| formula | symmetry | system | method | remark | result | experiment |
|---|---|---|---|---|---|---|
| TiAl | P-6m2, No. 187 | - | GGA-PBEsol | - | lattice constant a 2.849 Å; lattice constant c 4.615 Å; density 3.832 g/cm³; mean distance to the nearest neighbour 2.834 Å | TiAl (γ, L1_0, P4/mmm): density 3.837 g/cm³ |
| Cu2O | Pn-3m | at 16 GPa | r²SCAN | - | hole mass (harmonic mean over directions) 0.294 m_e | Cu2O (Pn-3m) at ambient pressure: hole mass 0.58 m_e (cyclotron resonance) |
| hcp Hf | - | +6.75% shear strain between [1-100] and [11-20] | GGA-PBEsol | - | phonon-limited resistivity at 300 K 44.5 μΩ cm | unstrained Hf (P63/mmc): resistivity 33.7 μΩ cm (298 K) |
| wurtzite MgSe | P6_3mc, No. 186 | at 6 GPa | GGA-PBEsol | - | lowest optical phonon at the zone centre (negative if imaginary) 41.69 cm⁻¹; mean lattice thermal conductivity at 300 K 4.340 W/(m K); lattice thermal conductivity across the c axis at 300 K 3.834 W/(m K); mean lattice thermal conductivity at 300 K with a single isotope of each element 4.416 W/(m K) | - |
| L21 ZrCu2Al | - | - | PBEsol+SOC | - | density of states within about 0.2 eV of the Fermi level 0.313 states/eV per atom; mean Fermi velocity 7.171 10⁵ m/s | - |
| rhombohedral GeTe | - | +2.4% biaxial strain in the (0001) plane, other dimensions held | r²SCAN | - | mean distance to the nearest neighbour 2.849 Å; shortest distance from Te to its first shell of neighbours 2.849 Å; longest distance from Te to its first shell of neighbours 3.353 Å | - |
| LuN | Fm-3m | - | PET-OMAD-S (machine-learned potential) | - | volume 12.7 Å³/atom | volume 13.53 Å³/atom (diffraction) |
| HfTiB2 | P4/mmm, No. 123 | - | GGA-PBEsol | - | lowest optical phonon at the zone centre (negative if imaginary) 166.5 cm⁻¹; resistivity from phonons at 300 K (in the basal plane) 10.44 μΩ cm; resistivity from phonons at 300 K (along c) 10.23 μΩ cm; electron-phonon coupling constant λ 0.477; electrons' mean free path at 300 K 6.774 nm | - |
| RbCaAs | P4/nmm | - | GGA-PBEsol | - | energy of formation -0.85 eV/atom | - |
| AlAs | - | at 1 GPa | rVV10 | - | calculated band gap 1.49 eV | AlAs (F-43m) at ambient pressure: band gap 2.17 eV (298 K) |
| AlB2-type MgB2 | - | - | GGA-PBEsol | - | resistivity times mean free path, ρλ (in the basal plane) 8.394 10⁻¹⁶ Ω m²; resistivity times mean free path, ρλ (along c) 10.34 10⁻¹⁶ Ω m² | - |
| B2 MgLa | Pm-3m | +1% uniaxial strain along [001] | r²SCAN | - | resistivity times mean free path, ρλ (in the basal plane) 16.29 10⁻¹⁶ Ω m²; resistivity times mean free path, ρλ (along c) 15.49 10⁻¹⁶ Ω m²; energy relative to the unstrained cell 0.216 meV/atom; uniaxial stress, positive in tension 0.246 GPa | - |
| Pb2SeS | P4/mmm, No. 123 | - | GGA-PBEsol | - | bulk modulus 56 GPa | - |
| LiBC | P63/mmc | at 12 GPa | PET-MAD-S 1.6 (machine-learned potential) | without LO-TO splitting | top optical phonon 1171 cm-1 | LiBC (P63/mmc) at ambient pressure: highest zone-centre phonon 1172 cm⁻¹ (powder, 295 K, micro-Raman) |
| NaH | Fm-3m | - | GGA-PBE | - | Poisson's ratio (Hill average) 0.175; longitudinal speed of sound in a polycrystal 5.904 km/s; transverse speed of sound in a polycrystal 3.706 km/s; elastic Debye temperature 502.6 K | - |
| Ag | - | +1.5% biaxial strain in the (001) plane, other dimensions held | GGA-PBEsol | - | mean distance to the nearest neighbour 2.888 Å; shortest distance from Ag to its first shell of neighbours 2.888 Å; longest distance from Ag to its first shell of neighbours 2.910 Å | - |
| 2H-CuScO2 | - | - | PET-OMat-S (machine-learned potential) | - | mean lattice thermal conductivity at 300 K 20.62 W/(m K); lattice thermal conductivity across the c axis at 300 K 17.72 W/(m K); lattice thermal conductivity along the c axis at 300 K 26.41 W/(m K); mean lattice thermal conductivity at 300 K with a single isotope of each element 21.18 W/(m K) | - |
| BeZn3S4 | P-43m, No. 215 | - | GGA-PBEsol | - | longitudinal speed of sound in a polycrystal 5.952 km/s; transverse speed of sound in a polycrystal 3.233 km/s; elastic Debye temperature 410.7 K | - |
| Cu3Ir | Pm-3m, No. 221 | - | GGA-PBEsol | - | volume 12.1 Å³/atom | - |
| hcp Re | - | +1.2% biaxial strain in the (0001) plane | r²SCAN | - | density of states within about 0.2 eV of the Fermi level 0.810 states/eV per atom; energy relative to the unstrained cell 9.944 meV/atom; mean in-plane stress, positive in tension 8.299 GPa | - |
| ZrPtGe | F-43m, No. 216 | +2% biaxial strain in the (111) plane, other dimensions held | GGA-PBEsol | - | calculated band gap 1.06 eV | - |
| reidite (ZrSiO4) | I41/a | - | r²SCAN | - | volume 9.9 Å³/atom | volume 10.09 Å³/atom (diffraction) |
| Pd | - | - | GGA-PBEsol | - | bulk modulus 204 GPa | bulk modulus 182 GPa (293 K) |
| Ir3Si | Pm-3m | - | MACE-MPA-0 (machine-learned potential) | - | bulk modulus 341 GPa | - |
| cubic Li2S | - | - | LDA | - | longitudinal speed of sound in a polycrystal 7.317 km/s; transverse speed of sound in a polycrystal 4.535 km/s; elastic Debye temperature 612.0 K | - |
| ScGaAlN3 | P3m1, No. 156 | on the lattice of ScInAlN3 | GW (G₀W₀@PBEsol) | - | calculated smallest direct gap 3.200 eV | - |
| hexagonal Na3P | - | -1% biaxial strain in the (0001) plane | GGA-PBEsol | - | volume 22.5 Å³/atom | unstrained Na3P (P63/mmc): volume 23.32 Å³/atom (165 K, diffraction) |
| WMoC | P3m1 | - | GGA-PBEsol | - | elastic constant C13 234.0 GPa; elastic constant C33 538.1 GPa; elastic constant C44 159.8 GPa; Drude plasma energy (mean over directions) 6.756 eV; Drude plasma energy (in the basal plane) 6.206 eV; Drude plasma energy (along c) 7.739 eV | - |
| SrAgTeF | P4/nmm, No. 129 | - | PET-OMAD-S (machine-learned potential) | - | shear modulus (Hill average) 21.06 GPa; Young's modulus (Hill average) 55.59 GPa; elastic constant C11 90.79 GPa; elastic constant C12 35.08 GPa; elastic constant C13 40.36 GPa; elastic constant C33 58.50 GPa | - |
| CaO | - | - | LDA | - | volume 13.1 Å³/atom | volume 13.95 Å³/atom (298 K, diffraction) |
| BaAlGeH | P3m1, No. 156 | +1.6% uniaxial strain along [0001] | GGA-PBE | - | energy relative to the unstrained cell 0.874 meV/atom; uniaxial stress, positive in tension 0.878 GPa | - |
| Mg2Sb | Fm-3m, No. 225 | - | r²SCAN | - | density of states within about 0.2 eV of the Fermi level 0.655 states/eV per atom; mean Fermi velocity 7.852 10⁵ m/s; Drude plasma energy (mean over directions) 6.443 eV; resistivity times mean free path, ρλ (mean over directions) 9.510 10⁻¹⁶ Ω m² | - |